| Compound | Space group | System | Theory | Remark | Calculated lowest direct bandgap [eV] | measured |
|---|---|---|---|---|---|---|
| GaIn₅Se₄Te₂ | P3m1, no. 156 | - | HSE06@PBE | doubtful: the gap is so narrow that the bands may be crossed or inverted | 0.140 | - |
| wurtzite AlSb | P63mc | -1.2% biaxial strain in the (0001) plane | r2SCAN+D3(BJ) | - | 1.513 | unstrained AlSb (F-43m): smallest direct gap = 2.22 eV (300 K) |
| BiGe₂SbTe₅ | R3m, no. 160 | - | LDA | - | 0.351 | - |
| SnS₂ (tin(IV) sulfide) | I4/m, no. 87 | -0.75% uniaxial strain parallel to [001] | GGA-PBEsol | - | 0.322 | unstrained SnS2 (CdI2 type, P-3m1): smallest direct gap = 2.88 eV (single crystal, forbidden direct transitions, optical absorption) |
| ScGaO3 | C2/m | - | GGA-PBEsol | - | 3.258 | - |
| Al₂LaO₆Y | Fm-3m, no. 225 | - | HSE06@PBE | - | 4.898 | - |
| Al₃As₂Sb | I-4m2, no. 119 | +0.75% uniaxial strain parallel to [001] | r²SCAN | - | 1.611 | - |
| AlGa₂N₃ | P3m1, no. 156 | - | HSE06@PBE | - | 3.413 | AlGa2N3 (alloy, P63mc): band gap = 4.09 eV (film, photoluminescence peak) |
| AlB₇N₈ | Imm2, no. 44 | at a pressure of 2 GPa | PBE+D3(BJ) | - | 2.821 | - |
| ScGa3N4 | P-6m2 | at 6 GPa | LDA (VWN) | - | 1.104 | - |
| ordered In₀.₅Ga₀.₅S | - | 2D sheet, biaxial strain ε∥ = -2% | HSEsol | - | 3.200 | - |
| ordered W₀.₅Mo₀.₅Se₂ | - | 2D sheet, biaxial strain ε∥ = +2% | GGA-PBE | - | 1.287 | - |
| ordered Sc₀.₅Al₀.₅N | C2/m, no. 12 | - | LDA | - | 1.123 | - |
| alpha-aluminium fluoride | - | - | GLLB-SC | - | 13.16 | band gap = 11.0 eV (approximate value) |
| GaSc3O6 | R3 | +1% biaxial strain in the (0001) plane | r²SCAN | - | 4.900 | - |
| Ge₄SSnTe₄ | R3m, no. 160 | -0.75% isotropic strain within the (11-20) plane | GGA-PBE | - | 0.565 | - |
| hexagonal diamond silicon | P6₃/mmc, no. 194 | - | LDA | - | 0.881 | Si (phase not stated): smallest direct gap = 3.4 eV (4 K) |
| O₅SbTa | I4mm, no. 107 | at a pressure of 10 GPa | GLLB-SC | - | 4.934 | - |
| BrI₂PbRb | P4/mmm, no. 123 | at a pressure of 2 GPa | SCAN | - | 1.208 | - |
| Sr2PbSnO6 | I4/m | at 6 GPa | GGA-PBE | - | 1.045 | - |
| rutile NiF2 | P42/mnm | -2.4% biaxial strain in the (001) plane | LAK | - | 3.483 | unstrained NiF2 (P42/mnm): band gap = 9.0 eV |
| rock-salt BaTe | Fm-3m | - | RPBE | - | 2.162 | - |
| LiCaP | P-62m | - | HSE06@PBE | - | 2.350 | - |
| ordered Ge₀.₅Si₀.₅O₂ | I-4m2, no. 119 | - | GGA-PBEsol | - | 4.133 | - |